Simulation summary

We ran MACE-MPA-0 (machine-learned potential) on Cr<sub>3</sub>W<sub>4</sub> (#12) and found that its polycrystalline shear modulus in the Voigt-Reuss-Hill approximation is 124.3 GPa and its E<sub>Hill</sub> is 328.3 GPa.
When cubic SnMg<sub>2</sub> is calculated with GGA-PBE, the density is 3.518 g cm⁻³, the avg. NN distance r<sub>NN</sub> is 2.949 angstrom, the lattice parameter a is 6.810 angstrom and the average Sn-site bond length (8 nearest neighbors) is 2.949 angstrom. As measured, it has a density of 3.53 g/cm³ (298 K) and a = 6.765 Å (300 K).
We ran MACE-MPA-0+D3(BJ) (machine-learned potential) on MgGeN<sub>2</sub> (#166) and found that its heat of formation is -0.57 eV per atom.
We ran rev-vdW-DF2 on PtHfTe<sub>4</sub> (#10) and found that its density of electronic states g(E) within roughly 0.2 eV on either side of the Fermi level is 0.393 states/eV per atom.
When LaSiGeTaO<sub>8</sub> (#119) (under biaxial strain of +1.5% in the (100) plane) is calculated with GGA-PBEsol, the calculated energy band gap is 2.85 eV.
When Ta<sub>4</sub>C<sub>3</sub>N (#42) (+2.25% [100]/[010] shear strain) is calculated with GGA-PBE (remark: doubtful: it includes the strain energy of another functional's geometry), the total energy per atom referenced to zero strain is 2.463 meV per atom.
When Ti<sub>2</sub>CaO<sub>4</sub> (#63) (under uniaxial strain of +1.6% in the [010] direction) is calculated with GFN1-xTB (tight binding), the density of electronic states g(E) within roughly 0.4 eV on either side of the Fermi level is 0.747 states/eV per atom, the total energy per atom referenced to zero strain is 2.296 meV per atom and the σ (uniaxial, tension positive) is 5.288 GPa.
When Ta<sub>3</sub>ZrSi<sub>4</sub> (#6) (+3.6% [001]/[010] shear strain) is calculated with GGA-PBEsol, the density of electronic states g(E) within roughly 0.2 eV on either side of the Fermi level is 0.483 states/eV per atom, the total energy per atom referenced to zero strain is 8.931 meV per atom and the tangential stress is 5.131 GPa.
When NiAs-type MoN (#194) (under uniaxial strain of +0.75% in the [0001] direction) is calculated with GGA-PBEsol, the average volume per atom is 9.8 Å³ per atom. Experiment gives unstrained MoN (P63mc) a volume of 10.01 Å³/atom (diffraction).
We ran HSE06@PBE on ZnMg<sub>5</sub>O<sub>6</sub> (#164) and found that its calculated energy band gap is 5.68 eV.
We ran PBE+D3 on ordered Cd<sub>0.75</sub>Zn<sub>0.25</sub>S (#215) and found that its average volume per atom is 23.4 Å³ per atom.
We ran GGA-PBE on K2NaAlF6 (Fm-3m) (+1.5% biaxial strain in the (111) plane) and found that its electron band mass is 0.54 mₑ.
When hexagonal close-packed Re (at a pressure of 2.5 GPa) is calculated with DFT-LDA, the density of electronic states g(E) within roughly 0.2 eV on either side of the Fermi level is 0.829 states/eV per atom and the avg. Fermi velocity v<sub>F</sub> is 5.803 10⁵ m/s.
When Nb<sub>2</sub>Zr<sub>4</sub>CN<sub>5</sub> (#164) is calculated with r2SCAN meta-GGA, the density is 7.479 g cm⁻³, the avg. NN distance r<sub>NN</sub> is 2.242 angstrom, the lattice parameter a is 3.129 angstrom, the unit-cell edge length c is 16.57 angstrom and the average Zr-site bond length (6 nearest neighbors) is 2.297 angstrom.
We ran MACE-MPA-0 (machine-learned potential) on CoRh (#187) and found that its heat of formation is 0.06 eV per atom.
We ran PET-OMat-S (machine-learned potential) on NbHfC<sub>2</sub> (#123) (using the TaNbC<sub>2</sub> cell parameters) and found that its bulk modulus K is 318 GPa.